## Sc2InGa3N6 (space group P31m)
PET-OMat-S (machine-learned potential) results
bulk modulus: 140 GPa

## Al2CTe (space group R3m)
SevenNet-l3i5 (machine-learned potential) results
bulk modulus: 66 GPa

## rock-salt ScN (space group Fm-3m)
optB88-vdW results
bulk modulus: 207 GPa
lab value: bulk modulus 221 GPa (powder, synchrotron XRD in a diamond anvil cell to 53.9 GPa)

## half-Heusler YPtBi
r²SCAN results
bulk modulus: 97 GPa

## Ga3AsSb2 (space group I-4m2)
PBEsol results
bulk modulus: 56 GPa

## Sr2PbO4 (space group I4/mmm), at 4 GPa
PET-OMat-S (machine-learned potential) results
bulk modulus: 112 GPa

## zinc-blende SnGe
PBEsol results
bulk modulus: 52 GPa

## Ta4NbC5 (space group R-3m)
PET-MAD-S 1.6 (machine-learned potential) results
bulk modulus: 247 GPa